DFT results

Formula & Space group & Case & Theory & Calculated band gap [eV] & measured \\
\hline
CuBiW$_2$O$_8$ & P1 & at 10 gigapascals & HSE06 & 1.0 & CuBiW2O8 (P1) at ambient pressure: band gap 1.8 eV (powder, UV-visible absorption) \\